Simulation summary

Calculations on PdPtFe$_2$ in P4/mmm with r2SCAN yield a magnetic moment of 1.77 μB per atom.

Calculations on α-Ti in P63/mmc (+5.4% shear strain between [0001] and [11-20]) with GFN1-xTB (tight binding) yield an energy relative to the unstrained cell of 7.645 meV/atom and a shear stress of 2.459 GPa.

Calculations on ScV3O4Cl4 in Fmm2 with LDA yield a magnetic moment of 0.50 μB per atom.

Calculations on Ga$_7$NP$_6$ in I-4m2 with LDA yield a volume of 18.3 Å³ per atom.

With r²SCAN+D3(BJ), we obtain for GeCu$_2$O$_4$ in C2/c (-1.2% uniaxial strain along [100]) a largest spin moment on one atom of 0.685 μB. Experimentally, unstrained GeCu2O4 (I41/amd) has an ordered moment of 0.89 μB (for Cu, 2 K, neutron powder diffraction).

With r2SCAN, we obtain for chalcopyrite ZnSiN$_2$ (+0.5% biaxial strain in the (001) plane) a lattice constant a of 4.466 Å, a lattice constant c of 8.255 Å, a density of 4.901 g/cm³, a mean distance to the nearest neighbour of 1.822 Å, a shortest distance from N to its first shell of neighbours of 1.747 Å and a longest distance from N to its first shell of neighbours of 1.747 Å.

Calculations on LaZn$_2$Si$_2$ in P4/mmm with HSE06 yield a computed band gap of 0.00 eV.

Calculations on WN in Cm with MGGAC yield a computed band gap of 0.00 eV.

With HSE06, we obtain for Sc$_2$YS$_3$ in P-3m1 a computed band gap of 0.00 eV.

With PBEsol, we obtain for Ga$_4$Zn$_2$InMgBa$_2$ in C222 (-1.5% biaxial strain in the (001) plane) (remark: without LO-TO splitting) a highest zone-center phonon of 249 cm⁻¹.

Calculations on K$_3$ZnF$_6$ in P-1, #2 (-3% biaxial strain in the (001) plane) with HSE03 yield a volume of 16.3 Å³ per atom.

With r2SCAN, we obtain for SnZn$_2$AuSr in I4mm a density of states within about 0.2 eV of the Fermi level of 0.334 states/eV per atom.